First-principles data

formula, space group, case, method, remark, CBM effective mass [mₑ], experiment
SnCdTe2, "R3m, rhombohedral", -, PBEsol, -, 0.43, -
rock-salt barium oxide, -, -, GLLB-SC, -, 0.53, "BaO (phase not stated): electron mass = 0.59 m_e (600 K, Hall mobility)"
H5NCl2, "Imm2, orthorhombic", +3.6% shear strain between [010] and [001], r2SCAN+D3(BJ), -, 0.46, -
Ca3AsBrCl2, "P4/mmm, tetragonal", -, BEEF-vdW, -, 0.46, -
wurtzite zinc sulfide, -, +3.6% shear strain between [1-100] and [11-20], HSE06, -, 0.20, unstrained ZnS (P63mc): electron mass = 0.28 m_e (experimental value quoted from Madelung's 1992 compilation)
AlB4N5, I-4m2, "-1.5% biaxial strain in the (100) plane, other dimensions held", LDA, -, 0.51, -
C8H7BrO2, "P-1, triclinic", at 6 GPa, GAM, -, 4.70, -
Fr2TeCl6, "Fm-3m, cubic", +2.4% biaxial strain in the (110) plane, LAK, doubtful, 0.68, -